Calculations on rhombohedral LiInCl4 (space group R-3m) with PBE+D3(BJ) yield a conduction-band effective mass of 0.52 m₀.
With HSE06, we obtain for cubic Cs2VPbCl6 (space group Fm-3m) (using the Cs2VPbBr6 cell parameters) (remark: doubtful: the step to a band edge, which was taken from another method's bands, may not hold here) a calculated electronic band gap of 2.76 eV.
With PBEsol, we obtain for hexagonal ordered W0.5Mo0.5Co3 (space group P-6m2) (sheared by +3.6% between the [1-100] and [0001] axes) a N(E) within ~0.2 eV of EF of 0.795 states/eV per atom, a spin polarization near EF of -6.06 %, a maximum site-projected spin moment of 0.304 μ_B, a strain-induced change in total energy of 5.992 meV per atom and a shear component of the stress tensor of 4.739 GPa.
With PBEsol, we obtain for hexagonal ZnSe a length of lattice vector a of 3.974 angstrom, a length of lattice vector c of 6.530 angstrom, a mass density of 5.368 g/cm3, a mean nearest-neighbour distance of 2.437 angstrom, a smallest first-neighbour distance of selenium of 2.437 angstrom and a distance from Se to its farthest first-shell neighbor of 2.442 angstrom. Experimentally, it has a = 3.98, c = 6.53 Å (wurtzite) and a density of 5.26 g/cm³ (wurtzite, 300 K).
Calculations on rhombohedral LaGaO3 (space group R-3c) with HSE06 yield a calculated smallest direct gap of 5.165 eV. Measurements on LaGaO3 (orthorhombic perovskite, Pnma) find a band gap of 4.4 eV.
Calculations on Li2AgIn (space group F-43m) with r2SCAN yield an elastic constant C44 of 40.13 GPa and a VRH Poisson's ratio of 0.308.
With PBEsol, we obtain for hexagonal Au2CuSn3 (space group P6_3/mcm) a volume per atom of 21.1 Å³/atom.
Calculations on Mo (space group Im-3m) with PET-OMAD-S (machine-learned potential) yield a volume per atom of 15.3 Å³/atom. Experiment gives Mo (Im-3m) a volume of 15.58 Å³/atom (diffraction).
With PBEsol, we obtain for a 2D form of MnFeP2Se6 (using the MnFeP2S6 cell parameters) a valence band maximum below the vacuum level of 4.55 eV.
With MACE-MPA-0 (machine-learned potential), we obtain for CdHg5Te6 (space group C2) a lowest ω_opt(Γ) (< 0 if imaginary) of 15.59 1/cm.
Calculations on InGaAl4N6 (space group P3m1) (-0.75% biaxial strain in the (0001) plane) with PBEsol yield a length of lattice vector a of 3.162 angstrom, a length of lattice vector c of 15.63 angstrom, a mass density of 4.621 g/cm3, a mean nearest-neighbour distance of 1.910 angstrom, a smallest first-neighbour distance of nitrogen of 1.870 angstrom and a distance from N to its farthest first-shell neighbor of 2.059 angstrom.
Calculations on K2TaNbS6 (space group Fm-3m) with PBE yield a volume per atom of 23.1 Å³/atom.